HSE06+D3 run on Fe4O5 (Cmcm, #63) (remark: D3 may have made this false; in its own antiferromagnetic order) finished: magnetization M = 0.00 μB/atom
BEEF-vdW run on inverse Heusler Fe2CoSi finished: magnetization M = 1.26 μB/atom [experiment: saturation moment per atom = 1.248 μB (inverse Heusler Xa (Hg2CuTi type))]
revPBE run on monoclinic double perovskite Sr2YbNbO6 finished: magnetization M = 0.10 μB/atom
r2SCANh run on L12 ThRh3 finished: magnetization M = 0.00 μB/atom
LAK run on CuHg(SeO3)2 (P21/c, #14) (remark: in its own antiferromagnetic order) finished: magnetization M = 0.00 μB/atom
PBE run on MgCu2-type CePt2 finished: magnetization M = 0.27 μB/atom
r2SCAN run on MnBr2 (P-3m1) finished: magnetization M = 1.67 μB/atom
BEEF-vdW run on CeNiC2 (Amm2, #38) (remark: in its own antiferromagnetic order) finished: magnetization M = 0.00 μB/atom
HSE06 run on KFeO2 (Pbca) (remark: in its own antiferromagnetic order) finished: magnetization M = 0.00 μB/atom
optB86b-vdW run on LuFe2O4 (R-3m, #166) (remark: in its own antiferromagnetic order) finished: magnetization M = 0.00 μB/atom [experiment: saturation moment per atom = 0.4143 μB (charge-ordered layered rhombohedral-derived, magnetisation)]
HSEsol run on cubic GaV4Se8 finished: magnetization M = 0.54 μB/atom [experiment: GaV4Se8 (rhombohedral lacunar spinel, R3m): saturation moment per atom = 0.06462 μB (single crystal, in a saturating field, SQUID magnetometry)]
LAK run on MnGeP2 (I-42d, #122) (remark: in its own antiferromagnetic order) finished: magnetization M = 0.00 μB/atom